At the HSE06 level, MgCuP (Pnma, No. 62) ((100)-plane biaxial strain: +2%, cell clamped out of plane) shows a theoretical bandgap energy of 0.65 eV. At the LDA level, FeCo$_{2}$NiB$_{4}$ (Pm, No. 6) ((010)-plane biaxial strain: +2%, cell clamped out of plane) shows an average distance from each atom to its closest neighbor of 1.952 Å, a smallest first-neighbour distance of cobalt of 2.046 Å and a longest Co bond length in the first coordination shell of 2.150 Å. According to HSE06, PbCdS2 (P3m1) (at 1 GPa) has a theoretical bandgap energy of 1.85 eV. According to PBEsol, Ni2AuSn (Fm-3m) has an enthalpy of formation of -0.15 eV atom⁻¹. According to GW (G₀W₀@PBE), YBiGaN3 (P3m1, No. 156) has a theoretical bandgap energy of 0.71 eV. Experimentally, Ta2O5 (Pmmm) has a volume of 12.73 Å³/atom (diffraction). At the PBE level, Ta$_{2}$O$_{5}$ (Pbam, No. 55) shows an atomic volume of 18.0 Å³ per atom. According to LAK, Pb$_{2}$SbCl (P4/mmm, No. 123) has a theoretical bandgap energy of 0.00 eV. According to PBE, NaLi$_{6}$BiO$_{6}$ (R$\bar{3}$m, No. 166) has a Debye temperature derived from elastic moduli of 386.0 K. According to PBEsol, LiNbO3 (P4mm) (+2.25% shear strain between [001] and [110]) has an E$_{strained}$ − E$_{unstrained}$ of 0.735 meV/atom and a τ$_{shear}$ of 0.852 GPa. According to r2SCAN, NaPt2S3 (R-3m) has an atomic volume of 20.6 Å³ per atom. At the LDA level, In$_{4}$C$_{2}$Ge (R3m, No. 160) shows an enthalpy of formation of 0.84 eV atom⁻¹. According to RPBE, CrMoCN (R3m) has a magnetization M of 0.32 Bohr magnetons per atom.